DFT results

[DFT (r2SCAN)] V₆SnAs (Pm3̄): modulus of rigidity = 90 GPa, E = 233 GPa
[DFT (r2SCAN)] mercury(I) tungstate (C2/c): modulus of rigidity = 19 GPa, E = 53 GPa
[an estimate of Ce³⁺'s light (r²SCAN+U ΔSCF and a learned potential's force constants, scaled to measurement)] LaTeI (Pmmn): predicted energy of the 5d–4f luminescence of Ce³⁺ = 2.51 eV
[DFT (r2SCAN)] AlOF (Pnma), (110) surface: γ_surf = 1.3 J/m^2
[the study of adsorption in HSE06 (starting from r²SCAN's structures)] Lu₂Au₂Sn (201) (P4/mbm): E_ads(H) from HSE06 = -0.47 eV, E_ads(N) from HSE06 = -0.61 eV, hydrogen adsorption energy minus nitrogen adsorption energy with the HSE06 hybrid functional = 0.14 eV
[r²SCAN+rVV10] BaPd3S4 (Pm-3n): atomic volume = 20 Å3/atom
[r²SCAN+rVV10] NaScTiO₄ (Pmc2₁): volumetric mass density = 3.93 g cm⁻³, decomposition energy (negative if stable) = 5 meV per atom, atomization energy per atom = 6.38 eV atom⁻¹
[DFT (r2SCAN)] Be₂Sn₂AsP₃ (101) (C2): γ_surf = 1.0 J/m^2
[DFT (r2SCAN)] Ta2Ni3 (I4/mmm): atomic volume = 14 Å3/atom
[hybrid DFT (HSE06)] Ba₂InSe₄ (P2₁/c): computed energy gap = 2.0 eV
[DFT (r2SCAN)] ErFe3Ge2 (P63/mmc): bulk modulus = 114 GPa
[DFT (r2SCAN)] ZrPdGa2 (Pnma), (103) surface: vacuum work function = 4.1 eV